compound  symmetry  functional  bulk modulus K [GPa]  lab value
ThCr2Si2-type ScCo2Si2  -  DFT (r2SCAN)  172  -
hafnium zirconium iridium antimonide HfZrIr2Sb2  P-4m2, no. 115  DFT (r2SCAN)  165  -
intermetallic Mg4PdAu3  Im-3m, no. 229  DFT (r2SCAN)  96  -
wurtzite MgS  P63mc, no. 186  DFT (r2SCAN)  60  MgS (Fm-3m): bulk modulus 78.9 GPa (powder, high-pressure equation of state)
wurtzite GaSb  P63mc  DFT (r2SCAN)  53  GaSb (F-43m): bulk modulus 56.4 GPa (at 298 K, from ultrasonic wave velocities)
zinc arsenide Zn3As2  I41/acd, no. 142  r2SCAN+rVV10  65  -
terbium copper oxide TbCuO3  Pnma, no. 62  r2SCAN+U  188  -
Ca2Ge3Cl2F12  P1, no. 1  r2SCAN+rVV10  24  -
Cd8SbAsP2I4  P-4  r2SCAN+rVV10  35  -
Ti3CN  C2/m, no. 12  DFT (r2SCAN)  197  -
BaSnGe  Pnma  DFT (r2SCAN)  29  -
intermetallic HfVMo  Imma, no. 74  DFT (r2SCAN)  184  -
lanthanum telluride LaTe3  Cmcm, no. 63  DFT (r2SCAN)  33  -
Cs5TlSc2(BO3)4  P-1, no. 2  DFT (r2SCAN)  25  -
Ba3MgTe2S3  P63/mcm  r2SCAN+rVV10  34  -
PrNiSbO6  P312, no. 149  DFT (r2SCAN)  159  -
β-Be3N2  -  r2SCAN+rVV10  224  -
lithium zinc phosphide Li4ZnP2  R3m, no. 160  r2SCAN+rVV10  55  -
Si3N4  P3, no. 143  DFT (r2SCAN)  241  Si3N4 (phase not stated): bulk modulus 235 GPa (ceramic)
cesium nickel phosphide CsNi2P2  I4/mmm, no. 139  DFT (r2SCAN)  47  -
Cs2WSe2S2  Pnma, no. 62  DFT (r2SCAN)  13  -
tungsten molybdenum nitride WMoN4  P-6m2, no. 187  DFT (r2SCAN)  364  -
SiS2  I41/acd, no. 142  r2SCAN+rVV10  21  -
hafnium tin selenide HfSnSe4  P4122, no. 91  DFT (r2SCAN)  38  -
Cu3NbTe2S2  Cmm2, no. 35  DFT (r2SCAN)  40  -
tetragonal BiOCl  P4/nmm, no. 129  r2SCAN+rVV10  61  BiOCl (P4/nmm): bulk modulus 54 GPa (nanostructure, high-pressure X-ray diffraction)
CsIO3  Pmn21, no. 31  DFT (r2SCAN)  23  -
NbSi2P4  R3m, no. 160  r2SCAN+D4  51  -
intermetallic LiNb2Zn  P4/nmm, no. 129  DFT-PBEsol  57  -
B2AsP  R3m, no. 160  r2SCAN+rVV10  157  -
Ti3TaFe8AlSi3  Pm-3m, no. 221  DFT (r2SCAN)  245  -
lead tantalum oxide PbTa2O6  P4/mmm, no. 123  DFT (r2SCAN)  219  -